First-principles data

At the r2SCAN, with faces that a learned potential relaxed and DFT didn't level, EuScF5 (Immm) shows a formation energy of a 5 nm nanoparticle from MLIP-relaxed slabs (no DFT relaxation) of -4.061 eV/atom.
At the DFT (r2SCAN) level, Pr2Pt4P3 (I-4m2, no. 119) shows a formation energy of -1.23 eV/atom.
At the HSE06+D3 level, TaSBr (P-3m1, no. 164) shows a formation energy of -1.05 eV/atom.
At the DFT (r2SCAN) level, NaLaTi2O6 (Pmn21, no. 31) shows a flatness of the equilibrium crystal shape of 1.04 and an average surface energy of the equilibrium crystal shape of 1.13 J m⁻².
According to DFT-PBE, a (011)-oriented surface of LaRuB2 (Pnma, no. 62) has an E_vac − EF of 1.91 eV.
At the DFT-PBE level, a (110)-oriented surface of tetragonal MoGe2 shows a specific surface energy of 1.67 J m⁻².
According to r2SCAN+rVV10, TlAlSi3P4 (Cm, no. 8) has a calculated smallest direct band-gap energy Eg,dir of 1.52 eV.
At the r2SCAN+rVV10 level, LuIrPo (F-43m, no. 216) shows a magnetic moment of 0.00 μB per atom.
According to r2SCAN+rVV10, beta-AgI (P63mc, no. 186) has an atomic volume of 34.6 Å3/atom. Experiment gives AgI (P63mc) a volume of 34.03 Å³/atom (diffraction).
At the DFT-PBEsol level, Ti2W2Al2C5 (P-6m2, no. 187) shows an atomic volume of 10.7 Å3/atom.
According to DFT (r2SCAN), Si: the Si(001) surface with 6 F added, structure f66d45 has an energy change from the start of -3.35 eV.
According to DFT (r2SCAN), Ba5Ta2O10 (Pm, no. 6) has a formation energy of -3.13 eV/atom.